Calculated properties

Calculations on demicheleite-(I) (BiSI) with OFR2 yield a lattice constant a of 8.560 Å, a lattice constant b of 4.140 Å and a lattice constant c of 10.429 Å. In the lab, it shows a = 8.516, b = 4.176, c = 10.264 Å (powder, 300 K, synchrotron XRD, on the paper's own axes).

With HSE06 with spin-orbit coupling, we obtain for defect chalcopyrite CdGa2S4 in I-4 (on the r2SCAN structure) a calculated least direct gap of 3.27 eV. Experimentally, it has a smallest direct gap of 3.44 eV (direct, optical absorption).

With r²SCAN+rVV10, we obtain for TmPO4 in I41/amd (remark: the highest polar mode's) a TO phonon at Γ of 1072 cm⁻¹.

With GGA-PBEsol, we obtain for monoclinic BaGa2Ge2O8 in No. 14 a volume of 15.7 Å³ per atom. When it is measured, the volume is 15.61 Å³/atom (diffraction).

Calculations on orthorhombic CsCu2I3 in No. 63 with r²SCAN+D4 yield a volume of 34.7 Å³ per atom. As measured, it has a volume of 35.30 Å³/atom (diffraction).

With r2SCAN meta-GGA, we obtain for filled skutterudite PrFe4P12 a lattice constant a of 7.796 Å. Experimentally, it has a = 7.813 Å (diffraction).

With HSE06+D3, we obtain for α-MoO3 (remark: D3 may have made this false) a lattice constant a of 14.159 Å, a lattice constant b of 3.653 Å and a lattice constant c of 3.889 Å. Experiment gives it a = 13.86, b = 3.697, c = 3.962 Å (diffraction, on the paper's own axes).

With r²SCANh, we obtain for LaPt in Cmcm a volume of 25.3 Å³ per atom.

With HSEsol, we obtain for rhombohedral Ba3V2O8 in No. 166 (remark: without LO-TO splitting) a top optical phonon of 912 cm⁻¹.

With DFT-LDA, we obtain for tetragonal Bi2O2Se in No. 139 a static permittivity of 117.0. As measured, it has a static permittivity of 510 (in the basal plane, oscillator fit to far-infrared reflectivity).

With PBE0, we obtain for terbium iron garnet (Tb3Fe5O12) (remark: 4f moments left out) a spin moment of Fe of 4.03 μB.

With PBE+D3, we obtain for Li2B4O7 in I41cd a bulk modulus of 38 GPa.

With revPBE+D3, we obtain for orthorhombic Ir2S3 in No. 60 a calculated band gap of 0.86 eV.

With HISS, we obtain for chalcopyrite CuGaS2 (on the r2SCAN structure) a calculated band gap of 2.73 eV. In experiments on it, the band gap is 2.5 eV (chalcopyrite, 298 K).

Calculations on CuHg(SeO3)2 in P21/c with DFT-LDA yield a lattice constant a of 7.480 Å, a lattice constant b of 10.189 Å, a lattice constant c of 7.225 Å and a cell angle β of 94.17 degrees.

Calculations on tetragonal perovskite BaTiO3 with HSE06 hybrid DFT yield an energy of formation of -3.23 eV per atom. In experiments on BaTiO3 (P4mm), the formation enthalpy is -1653 kJ/mol (298 K).